DFT results

| Crystal | Space group | System | measured | Functional | Remark | Result |
|---|---|---|---|---|---|---|
| Y₂InAl₂N₅ | R3m | keeping the Sc₂InAl₂N₅ lattice | - | B3LYP | - | theoretical smallest direct gap 2.492 eV |
| copper | - | - | shear modulus = 45.5 GPa (polycrystal, 293 K), Young's modulus = 120 GPa (293 K, soft), C11 = 168 GPa (fcc, single crystal, 298 K), C12 = 121.4 GPa (single crystal, 300 K) | optB86b-vdW | - | density of states at the Fermi level 0.298 states/eV per atom; mean Fermi velocity 11.09 10⁵ m/s; shear modulus (Hill average) 53.44 GPa; Young's modulus (Hill average) 143.3 GPa; elastic constant C11 187.1 GPa; elastic constant C12 132.2 GPa |
| nickel orthosilicate | Fd-3m | ferromagnetic order | Ni2SiO4 (Fd-3m): volume = 9.30 Å³/atom (296 K, diffraction) | WC | - | volume 9.3 Å³/atom |
| Ti₃InN₄ | Pm-3m | - | - | SevenNet-l3i5 (machine-learned potential) | - | shear modulus (Hill average) 116.5 GPa; Young's modulus (Hill average) 307.0 GPa; elastic constant C11 473.0 GPa; elastic constant C12 183.6 GPa; elastic constant C44 100.8 GPa; Poisson's ratio (Hill average) 0.317 |
| α-NaOH | Cmcm | started as P21/m | - | PBE0 | - | theoretical band gap 5.26 eV |
| HfZrNbN₃ | P3m1 | uniaxial strain ∥ [0001]: +4.5% | - | PET-OMAD-S (machine-learned potential) | - | energy relative to the unstrained cell 15.40 meV/atom; uniaxial stress, positive in tension 9.190 GPa |
| TaPtS4 | P2/m | on the lattice of VPtS4 | - | DFT (PBE) | - | density of states within about 0.2 eV of the Fermi level 0.572 states/eV per atom |
| GeS2 | P63/mmc | - | GeS2 (I-42d): volume = 22.88 Å³/atom (diffraction) | PBE+D3(BJ) | - | volume 18.0 Å³/atom |
| indium monosulfide | - | sheet, uniaxial ε = +2.4% along the shortest lattice translation | - | hybrid DFT (HSE06) | - | theoretical band gap 2.69 eV |
| InGa₄As₅ | I-4 | - | - | DFT (PBEsol) | - | lattice constant a 9.081 Å; lattice constant c 5.749 Å; density 5.382 g/cm³; mean distance to the nearest neighbour 2.471 Å |
| AuYTe₂ | P3m1 | - | - | DFT (PBEsol) | doubtful: the gap is so narrow that the bands may be crossed or inverted | theoretical smallest direct gap 0.122 eV |
| NaMn3Fe2O8 | R3m | at 3 GPa | - | DFT (PBEsol) | - | theoretical band gap 0.00 eV |
| C15 ZrMn2 | Fd-3m | - | - | DFT (PBEsol) | - | net magnetic moment 0.45 μB/atom |
| Hg2STe | Cm | - | - | DFT (PBE) | - | formation energy -0.11 eV/atom |
| TiWAl₄ | Amm2 | - | - | PET-MAD-S 1.6 (machine-learned potential) | - | volume 15.2 Å³/atom |
| B27 iron monoboride | - | ferromagnetic order | FeB (Pnma): volume = 8.23 Å³/atom (300 K, diffraction) | DFT (LDA) | - | volume 7.6 Å³/atom |
| La₃BiAl₂O₉ | P4/mmm | - | - | MACE-MPA-0 (machine-learned potential) | - | volume 13.1 Å³/atom |
| Ti₂CdSi | Pmmm | sheared by +1.8% between the [010] and [100] axes | - | DFT (PBE) | - | density of states within about 0.2 eV of the Fermi level 0.902 states/eV per atom; mean Fermi velocity 2.424 10⁵ m/s; energy relative to the unstrained cell 1.268 meV/atom; shear stress 1.337 GPa |
| AuSb₄ | C2/c | - | - | DFT (r2SCAN) | - | volume 27.9 Å³/atom |
| C15 Laves phase BaPd₂ | Fd-3m | keeping the BaRh₂ lattice | - | DFT (PBEsol) | - | shear modulus (Hill average) 39.67 GPa; Young's modulus (Hill average) 107.0 GPa; elastic constant C11 153.3 GPa; elastic constant C12 99.51 GPa; elastic constant C44 51.48 GPa; Poisson's ratio (Hill average) 0.348 |
| InAlAsN | Pmm2 | - | - | PET-MAD-S 1.6 (machine-learned potential) | doubtful: it relaxed to a cell whose proportions differ from the given one's by over 8% | lowest optical phonon at the zone centre (negative if imaginary) 104.5 cm⁻¹ |
| BST50 | Fm-3m | +2.4% equibiaxial strain in (001) | - | DFT (r2SCAN) | doubtful | hole mass (harmonic mean over directions) 1.200 m_e |
| CdZnTe₂ | P3m1 | -1.5% equibiaxial strain in (0001) | - | DFT (LDA) | - | volume 29.8 Å³/atom |
| silica | P6₅22 | uniaxial strain ∥ [0001]: +1.5% | unstrained SiO2 (P42/mnm): highest zone-centre phonon = 966.2 cm⁻¹ (Raman) | DFT (PBEsol) | without LO-TO splitting | highest zone-center phonon frequency 1234 cm-1 |